Compound  Space group  Case  Theory  Remark  Result  experiment
MgAl2GeN4  Pm  -  PBEsol  -  theoretical band gap 2.20 eV  -
TiTeHI  R3m  -  LDA  -  lowest optical-branch frequency at the BZ center (negative for an imaginary mode) 96.72 cm⁻¹  -
In4SnS3  I4/mmm  -  r2SCAN  -  mean atomic volume 23.6 Å³/atom  -
AlNbO4  F-43m  -  LDA  doubtful: it includes the strain energy of another functional's geometry  relative energy E_rel (reference: C2/m structure) 195.1 meV atom⁻¹  -
Ba3O2Te  P-3m1  -  LDA  -  directionally averaged hole effective mass (harmonic mean) 0.525 m_0  -
CaAl2Si2-type BaCd2As2  -  at 0.5 GPa  r2SCANh  -  theoretical band gap 1.18 eV  BaCd2As2 (P-3m1) at ambient pressure: band gap 0.73 eV (powder, photoluminescence)
ZrIrCuZn  I-4m2  -  PBEsol  -  elastic stiffness c13 166.0 GPa; elastic stiffness c33 236.2 GPa; elastic stiffness c44 70.22 GPa; directionally averaged bare plasma frequency 3.128 eV; in-plane Drude plasma frequency 3.291 eV; intraband plasma frequency ω_p (E ∥ c) 2.774 eV  -
NbTe2  R3m  -  HSE06+D3(BJ)  without LO-TO splitting  highest phonon wavenumber at q = 0 (without LO–TO splitting) 274 cm⁻¹  NbTe2 (monoclinic distorted 1T, C2/m): highest zone-centre phonon 254.1 cm⁻¹ (Raman spectroscopy)